DFT results

r²SCAN run on Nb3Ta3HfC7 in R3m finished: unit-cell parameter a = 3.179 angstrom, lattice parameter c = 54.50 angstrom, ρ_calc = 11.32 g/cm³, ⟨dNN⟩ = 2.236 angstrom, smallest first-neighbour distance of tantalum = 2.221 angstrom, longest Ta bond length in the first coordination shell = 2.247 angstrom
r²SCAN run on Cu4Zn5 in I4/mmm, +2% biaxial strain in the (001) plane finished: unit-cell parameter a = 8.310 angstrom, lattice parameter c = 3.332 angstrom, ρ_calc = 8.388 g/cm³, ⟨dNN⟩ = 2.546 angstrom, smallest first-neighbour distance of zinc = 2.542 angstrom, longest Zn bond length in the first coordination shell = 2.880 angstrom
GGA-PBEsol run on ordered In0.75Al0.25Sn in Cmmm finished: unit-cell parameter a = 4.164 angstrom, lattice parameter b = 4.775 angstrom, lattice parameter c = 20.18 angstrom, ρ_calc = 7.005 g/cm³, ⟨dNN⟩ = 3.114 angstrom
HSE run on γ-magnesium orthogermanate, at a pressure of 10 GPa finished: unit-cell parameter a = 8.106 angstrom, ρ_calc = 4.621 g/cm³, ⟨dNN⟩ = 1.834 angstrom, smallest first-neighbour distance of oxygen = 1.757 angstrom, longest O bond length in the first coordination shell = 1.757 angstrom, change in cell volume = -4.888 %; vs expt.: Mg2GeO4 (Fd-3m) at ambient pressure: a = 8.246 Å (diffraction); Mg2GeO4 (spinel, Fd-3m) at ambient pressure: density = 4.389 g/cm³ (single crystal, 298 K)
r²SCAN run on GaPt2PdSc4 in R-3m, +1.5% uniaxial strain parallel to [0001] finished: unit-cell parameter a = 4.648 angstrom, lattice parameter c = 23.23 angstrom, ρ_calc = 8.555 g/cm³, ⟨dNN⟩ = 2.831 angstrom, smallest first-neighbour distance of scandium = 2.813 angstrom, longest Sc bond length in the first coordination shell = 3.299 angstrom
r2SCAN+D3(BJ) run on Zr3S3Se2Te in P3m1 finished: unit-cell parameter a = 3.750 angstrom, lattice parameter c = 18.39 angstrom, ρ_calc = 4.860 g/cm³, ⟨dNN⟩ = 2.641 angstrom
r²SCAN run on Pt3Ru in P4/nmm, at a pressure of 5 GPa finished: unit-cell parameter a = 2.723 angstrom, lattice parameter c = 15.79 angstrom, ρ_calc = 19.47 g/cm³, ⟨dNN⟩ = 2.690 angstrom, smallest first-neighbour distance of ruthenium = 2.593 angstrom, longest Ru bond length in the first coordination shell = 2.747 angstrom
GGA-PBEsol run on Co4Ir3 in R3m, +2% uniaxial strain parallel to [1-100] finished: unit-cell parameter a = 2.658 angstrom, lattice parameter c = 43.12 angstrom, ρ_calc = 15.54 g/cm³, ⟨dNN⟩ = 2.509 angstrom, smallest first-neighbour distance of cobalt = 2.434 angstrom, longest Co bond length in the first coordination shell = 2.658 angstrom